When KNa2GdI6 [#5] is calculated with r2SCAN+rVV10, the shear modulus G is 6 GPa and the modulus of elasticity in tension is 14 GPa.
When Dy5Se4 [R-3m] is calculated with r2SCAN+rVV10, the mean atomic volume is 24.7 Å³/atom.
We ran r2SCAN on Dy2Ga2Al [Immm] and found that its shear modulus G is 52 GPa and its modulus of elasticity in tension is 127 GPa.
When Pb at infinite dilution in CoNi7Si8 [#2] is calculated with r2SCAN, the solution energy of Pb is 2.25 eV, the enthalpy of dissolution per Pb atom at saturation is 2.25 eV and the ΔV_rel(Pb) is 12.5 Å^3.
When the (0001) surface of LaAl2Ge2 [P-3m1] is calculated with r2SCAN, the WF is 4.26 eV.
We ran r2SCAN on SrNi4Sn2 [I4/mcm] and found that its net magnetic moment μ is 0.00 μB/atom.
We ran r2SCAN on the LaYO2 (01-12) surface [#166] and found that its ΔE_ads of undissociated H2 at the r²SCAN level is -0.08 eV.
When Nb4Ru [#12] is calculated with r2SCAN, the crystallographic density Dx is 9.23 g cm⁻³, the formation energy with respect to competing phases is 59 meV per atom, the energy of cohesion is 6.55 eV/atom and the DOS(EF) is 0.71 per eV per atom.
We ran r2SCAN on Mn5Ga2Si [#12] and found that its shear modulus G is 77 GPa and its modulus of elasticity in tension is 193 GPa.
When the hexagonal MnNiGa (10-12) surface is calculated with r2SCAN, the WF is 4.52 eV.
When the Th5AsSe4 (010) surface [#71] is calculated with PBEsol, the surface energy per unit area is 0.80 J/m².
When Cu2MgSiSe3S [#8] is calculated with HSE06, the p-type Fermi surface complexity factor calculated with the HSE06 hybrid functional is 1.1, the smallest eigenvalue of the HSE06 hole effective mass tensor is 0.50 m_0, the HSE06 hole effective mass along the heaviest direction is 1.70 m_0, the smallest HSE06 direct gap between the top two valence bands near the band edge is 0.04 eV, the assured hole complexity factor calculated with the HSE06 hybrid functional is 1.1 and the assured m*_DOS,h (HSE06) is 0.89 m_0.
When Mn6GaGe [P-6m2] is calculated with r2SCAN, the B0 is 69 GPa.
When Ca7Zn24GeO32 [#1] is calculated with MS2, the net magnetic moment μ is 0.00 μB/atom.
We ran PET-MAD, on structures that it relaxed and DFT didn't on the Zr2Zn3Al (111) surface [#25] (remark: on the Zn side of (111), C next to Zr, H to Zn and Zr) and found that its CH4 dissociation barrier starting from the gas-phase molecule, with energies and relaxed structures from a machine-learned interatomic potential is 0.40 eV, its CH4 dissociation barrier from the adsorbed state, with energies and relaxed structures from a machine-learned interatomic potential is 0.84 eV, its ETS for CH4 dissociation (relaxed and evaluated with an ML potential) is 0.40 eV and its CH4 dissociation final-state energy EFS (adjacent fragments, ML potential energies and geometries) is -0.48 eV.
When Fe5Ni4 [#139] is calculated with r2SCAN, the net magnetic moment μ is 1.89 μB/atom.
When Sr2Sb2O7 [Imma] is calculated with r2SCAN, the shear modulus G is 89 GPa and the modulus of elasticity in tension is 222 GPa.
We ran the study of a defect (r2SCAN, against HSE06's band edges, with one trapped carrier's self-interaction removed) on Ge on P's site in ZnAlPS [R3m] and found that its defect formation energy (DFE) with EF at the center of the band gap, under defect-favoring growth conditions is 1.19 eV.
When Sr2MnTiO6 [#225] is calculated with r2SCAN+U, the crystallographic density Dx is 5.44 g cm⁻³.
We ran r2SCAN+rVV10 on the AgIn2I3 (013) surface [#62] and found that its surface energy per unit area is 0.23 J/m².
We ran G₀W₀@HSE06 on HgGaSbTe [R3m] (start: HSE06) and found that its smallest direct quasiparticle gap from G0W0 on top of HSE06 is 0.33 eV and its G0W0 offset of the lowest direct gap above the band gap (HSE06 starting point) is 0.00 eV.
When ordered In0.25Al0.75As [#215] is calculated with HSE06, the calculated minimum direct band gap is 2.18 eV and the calculated band gap including spin-orbit coupling is 2.06 eV.
We ran r2SCAN on Y3RuGa3 [#12] and found that its mean atomic volume is 21.9 Å³/atom.
We ran r2SCAN+rVV10 on the (101) surface of K2BaSnTe4 [I-42m] and found that its surface energy per unit area is 0.42 J/m².
When the Mg2Ir5SiB2 (110) surface [#127] is calculated with r2SCAN, the WF is 4.58 eV.
We ran HSE06+D3 on CuAlP2S6 [#146] and found that its net magnetic moment μ is 0.00 μB/atom.
We ran r2SCAN on the Sc3Cu3Sb4 (411) surface [#220] and found that its surface energy per unit area is 0.93 J/m².
We ran r2SCAN on Ti3AlO [Cmcm] and found that its heat of formation is -1.39 eV/atom.
When the Cu16Zn8Ge8OS31 (021) surface [#8] is calculated with r2SCAN (remark: may be polar), the surface energy per unit area is 0.57 J/m².
When fct CoPt is calculated with r2SCAN, the mean atomic volume is 13.3 Å³/atom. Experiment gives CoPt (P4/mmm) a volume of 13.34 Å³/atom (diffraction).
When the orthoferrite TbFeO3 (121) surface is calculated with RPBE, the ΔE_H (RPBE) is -0.77 eV.
We ran r2SCAN+U+rVV10 on Fe3Sb2O4Br4 [#64] and found that its mean atomic volume is 21.7 Å³/atom. When it is measured, the volume is 21.85 Å³/atom (293 K, diffraction).